DFT results

| formula | symmetry | system | method | remark | result | experiment |
|---|---|---|---|---|---|---|
| SnSi4C5 | #160 | - | LAK | - | hole conductivity effective mass (directional harmonic mean) 0.625 m_0 | - |
| Cd2HgF6 | #71 | - | optB86b-vdW | - | calculated Eg 2.01 eV | - |
| Au3Mg2 | P-3m1 | - | r2SCAN | - | DOS near EF (about ±0.2 eV) 0.327 states/eV per atom | - |
| Ag2CoSiO4 | #7 | - | r2SCAN | - | largest local magnetic moment (spin contribution) 2.650 μ_B | - |
| GeSi2O6 | #5 | -1% strain applied along the [001] axis | PBEsol | - | me* 0.52 m_0 | - |
| Ca2CuFeO4 | #123 | ε_biax = +3.6% in the (001) plane | PBE | - | magnetic moment 0.43 μB per atom | - |
| zirconium germanate | #65 | constrained to the TiGeO4 lattice | GW (G0W0 from PBEsol) | - | calculated minimum direct energy gap 3.603 eV | - |
| InGaO3 | #146 | R3 ordered phase, 88% dissimilar pairs | PBE | - | average volume per atom 11.6 Å³/atom | InGaO3 (P63/mmc): volume 11.42 Å³/atom (diffraction) |
| CaMgZn4As4 | P2/m | +2.25% shear strain between [100] and [010] | PET-MAD-S 1.6+D3(BJ) (machine-learned potential) | - | elastic strain energy 0.724 meV per atom; shear stress 0.521 GPa | - |
| KSn2AsF2 | P-6m2 | at 2 GPa | MACE-MPA-0 (machine-learned potential) | - | average volume per atom 22.7 Å³/atom | - |
| MnCoNiAl | #99 | - | PBEsol | - | average volume per atom 11.6 Å³/atom | - |
| TiCrAlC | P3m1 | +3% uniaxial strain along [0001] | LDA | - | DOS near EF (about ±0.4 eV) 0.633 states/eV per atom | - |
| Sn5S9Se | - | sheet, +1% equibiaxial in-plane strain | PBE | doubtful | E_vac − E_CBM 5.10 eV | - |
| NaMgF3 | Pnma | +4.5% uniaxial strain along [100] | PBE+D3 | - | average volume per atom 12.1 Å³/atom | unstrained NaMgF3 (Pnma): volume 11.17 Å³/atom (125 K, diffraction) |
| zirconium titanate | #4 | +1.5% strain applied along the [010] axis | LDA | - | longest Zr–neighbour distance in the first coordination sphere 2.199 Å; average lateral strain -0.662 % | - |
| Zn2SSe | #156 | ε_biax = +1.5% in the (0001) plane | LDA | - | elastic strain energy 4.327 meV per atom; mean biaxial stress (tension positive) 2.235 GPa | - |
| Ga3NSb2 | #71 | - | PET-OMAD-S (machine-learned potential) | doubtful: it includes the strain energy of another functional's geometry | E_f 0.09 eV atom⁻¹ | - |
| Ru4GeSi3 | R3 | +0.75% uniaxial strain along [0001] | PBE | - | a-axis length 6.712 Å; c-axis length 8.411 Å; density 8.519 g/cm³; average distance from each atom to its closest neighbor 2.412 Å; shortest bond length from Si to its first coordination sphere 2.400 Å; longest Si–neighbour distance in the first coordination sphere 3.023 Å | - |
| silicon dioxide | #5 | - | r2SCAN | - | me* 0.58 m_0 | SiO2 (amorphous): electron mass 0.5 m_e (film, tunnelling effective mass, thermally grown thin oxide, Fowler-Nordheim tunnelling) |
| Si4Ge3C | P-43m | +1.5% biaxial strain in the (001) plane | PET-MAD-S 1.6 (machine-learned potential) | - | average volume per atom 18.3 Å³/atom | - |
| SrMgS2 | #166 | - | PBEsol | - | average volume per atom 21.7 Å³/atom | - |
| VCo4Si10 | #139 | - | MACE-MPA-0 (machine-learned potential) | - | E_f -0.39 eV atom⁻¹ | - |
| Fe4Pd | #166 | - | r2SCAN | - | magnetic moment 2.39 μB per atom | - |
| Zn3InGaO6 | #160 | - | PBE | doubtful: the differences between the cells may be largely numerical noise or rounding | me* 0.17 m_0 | Zn3InGaO6 (R-3m): electron mass 0.2 m_e (Seebeck coefficient against carrier density) |